First-principles data

At the r²SCAN+rVV10 level, CdCl2-type NiCl2 (space group R-3m) (-1% biaxial strain in the (0001) plane) shows a highest spin magnetic moment among all atomic sites of 1.558 Bohr magnetons, an E<sub>strained</sub> − E<sub>unstrained</sub> of 1.916 meV per atom and a mean in-plane stress (negative in compression) of -1.351 GPa. In the lab, unstrained NiCl2 (CdCl2 type, R-3m) shows an ordered moment of 2.11 μB (for Ni).
According to PBE+U, RbNa<sub>7</sub>Mn<sub>2</sub>O<sub>6</sub> (space group C2/m) has a highest spin magnetic moment among all atomic sites of 4.440 Bohr magnetons.
At the PBE+U level, Li<sub>2</sub>Mn<sub>9</sub>O<sub>19</sub> (space group C2/m) shows a highest spin magnetic moment among all atomic sites of 3.430 Bohr magnetons.
According to r²SCAN, Rb<sub>4</sub>BaV<sub>5</sub>O<sub>15</sub> (space group C2/m) has a highest spin magnetic moment among all atomic sites of 0.600 Bohr magnetons.
At the GGA-PBE level, SmTe (space group P6<sub>3</sub>/mmc) (started as wurtzite) shows a highest spin magnetic moment among all atomic sites of 5.773 Bohr magnetons.
According to r²SCAN, VMoO<sub>5</sub> (space group P4/n) (-1.2% biaxial strain in the (001) plane) has a highest spin magnetic moment among all atomic sites of 0.935 Bohr magnetons. Experimentally, unstrained VMoO5 (P4/n) has an ordered moment of 0.41 μB (for V, 2 K, neutron powder diffraction).
According to PBE+U, Cu4CrF7 (space group R3m) has a highest spin magnetic moment among all atomic sites of 3.000 Bohr magnetons.
According to PBE+U, Mn2Bi3Sb3O14 (space group R-3m) has a highest spin magnetic moment among all atomic sites of 4.630 Bohr magnetons.
At the LDA level, double perovskite Sr<sub>2</sub>NiWO<sub>6</sub> (space group I4/m) shows a highest spin magnetic moment among all atomic sites of 1.523 Bohr magnetons. Measurements on it find an ordered moment of 1.9 μB (for Ni, give or take 0.2, at 1.5 K, by neutron diffraction, on a powder).
At the WC level, Mn<sub>2</sub>SnS<sub>4</sub> (space group Cmmm) (-2.4% biaxial strain in the (001) plane) shows a highest spin magnetic moment among all atomic sites of 4.179 Bohr magnetons.
At the PBE+U level, Bi2Cr2Fe2O9 (space group P21/c) shows a highest spin magnetic moment among all atomic sites of 4.200 Bohr magnetons.
At the mBJ level, ScBi2FeO6 (space group R3) (+2% biaxial strain in the (0001) plane) shows a highest spin magnetic moment among all atomic sites of 4.116 Bohr magnetons.